| crystal | symmetry | system | method | remark | result | experiment |
|---|---|---|---|---|---|---|
| Ag3 Au4 | I4/mmm | - | r2SCAN+SOC | doubtful: it includes the strain energy of another functional's geometry | formation energy per atom -0.04 eV per atom | - |
| ordered K0.5Na0.5SrBr3 | R3 | - | r2SCAN | - | formation energy per atom -2.30 eV per atom | - |
| ordered TiS0.5Se0.5Te | P3m1 | - | PBEsol | doubtful: it includes the strain energy of another functional's geometry | formation energy per atom -0.82 eV per atom | - |
| NaLiSeO4 | I-4 | - | PBEsol | - | conduction-band effective mass 0.68 m_0 | - |
| Au4 In1 Ni1 | P4/mmm | - | OFR2 | doubtful | electronic density of states near the Fermi level (within about 0.2 eV) 0.469 states/eV per atom | - |
| CsScO2 | P63/mmc | - | HSE06 | - | Debye characteristic temperature from elastic data 412.6 K | - |
| Ag1 Hf1 Pd1 Si2 | I-4m2 | - | optB88-vdW | - | electronic density of states near the Fermi level (within about 0.2 eV) 0.303 states/eV per atom | - |
| SnSiO4 | Cmmm | -1.5% biaxial strain in the (001) plane | PBEsol | - | average volume per atom 9.7 Å3/atom | - |
| Li4CdN2 | R-3m | - | DD-r2SCANH | - | calculated Eg (direct) 2.822 eV | - |
| Cs1 F1 H2 Sr1 | P4/mmm | (001) in-plane biaxial strain of +2% | r2SCAN | - | average volume per atom 23.2 Å3/atom | - |
| ordered K2Si0.5Ge0.5Sb2 | I222 | - | SCAN+rVV10 | - | conduction-band effective mass 0.73 m_0 | - |
| Nb1 O6 Sc1 Sr2 | C2/m | +3.6% shear, axes [001] and [010] | HSE06 | - | calculated band-gap energy 4.56 eV | - |
| ZrTaMo2 | Fm-3m | - | LDA (VWN) | - | electronic density of states near the Fermi level (within about 0.2 eV) 1.159 states/eV per atom; mean carrier speed at the Fermi energy 5.182 10⁵ m/s | - |
| Ca1 F6 Pb1 | R-3 | - | PBEsol | doubtful: it relaxed to a cell whose proportions differ from the given one's by over 8% | Debye characteristic temperature from elastic data 200.8 K | - |
| Al1 Bi1 Cd1 Se1 | R3m | - | r2SCAN | without LO-TO splitting | highest-frequency Γ mode without LO–TO splitting 337 1/cm | - |
| cubic perovskite YAlO3 | Pm-3m | - | evGW@r2SCAN | - | calculated band-gap energy 5.47 eV | - |
| Ge9 Pb7 | P3m1 | - | PBEsol | - | electronic density of states near the Fermi level (within about 0.4 eV) 0.315 states/eV per atom | - |
| PbCdSeTe | R3m | - | PET-OMAD-S (machine-learned potential) | - | bulk elastic modulus 50 GPa | - |
| La6BiPSe4 | C2/m | - | PET-OMat-S (machine-learned potential) | - | formation energy per atom -1.77 eV per atom | - |
| Be1 Cd1 Ge1 O1 S3 | P1 | - | r2SCAN | - | maximum first-shell Be–neighbour separation r_max 1.574 angstrom | - |
| NiAs-type PtSn | P63/mmc | +1.5% biaxial strain in the (0001) plane | LDA | - | calculated band-gap energy 0.00 eV | unstrained PtSn (B8_1, P63/mmc): band gap = 0 eV (a metal, no gap) |
| Al1 Ni2 Ti1 | I4/mmm | - | optB86b-vdW | - | electronic density of states near the Fermi level (within about 0.4 eV) 0.780 states/eV per atom | - |
| K2SrCdBiSb | I212121 | - | PBEsol | without LO-TO splitting | highest-frequency Γ mode without LO–TO splitting 162 1/cm | - |
| ordered Ta0.5Nb0.5Pt4 | P4/m | - | r2SCAN | - | D_calc 19.53 g/cm3; mean nearest-neighbour distance 2.773 angstrom; lattice parameter a 6.303 angstrom; lattice parameter c 3.926 angstrom; average distance from Ta to its 12 nearest neighbors 2.792 angstrom; average distance from Nb to its 12 nearest neighbors 2.800 angstrom | - |
| ZrPdSn | P63/mmc | - | PET-OMAD-S (machine-learned potential) | - | average volume per atom 18.6 Å3/atom | ZrPdSn (F-43m): volume = 21.05 Å³/atom (diffraction) |
| Mg3 Mn3 Se4 Te2 | P3m1 | (0001) in-plane biaxial strain of +2% | r2SCAN | not the ground state; without LO-TO splitting | highest-frequency Γ mode without LO–TO splitting 301 1/cm | - |
| Al2 As1 In2 N3 | Pmm2 | - | PET-OMAD-S (machine-learned potential) | without LO-TO splitting | highest-frequency Γ mode without LO–TO splitting 621 1/cm | - |
| Ni1 Pt1 | R-3m | (11-20) in-plane biaxial strain of +1% | GAM | without LO-TO splitting | highest-frequency Γ mode without LO–TO splitting 233 1/cm | - |
| Pb1 Te1 | P6_3/mmc | (11-20) in-plane biaxial strain of -1.2% | MACE-MPA-0 (machine-learned potential) | - | lowest ω_opt(Γ) (< 0 if imaginary) 24.32 1/cm | - |
| As4 Os1 Ru1 | P2/m | - | PET-MAD-S 1.6 (machine-learned potential) | without LO-TO splitting | highest-frequency Γ mode without LO–TO splitting 312 1/cm | - |
| ordered Hf0.5Zr0.5SnS4 | C2/m | - | mBEEF | doubtful: it includes the strain energy of another functional's geometry | formation energy per atom -1.01 eV per atom | - |
| Ba1 K2 Mo2 O8 | R-3m | uniaxial [1-100] strain of -2% | PBEsol | - | energy relative to the unstrained structure 0.774 meV per atom; uniaxial stress (+ tensile, − compressive) -0.722 GPa | - |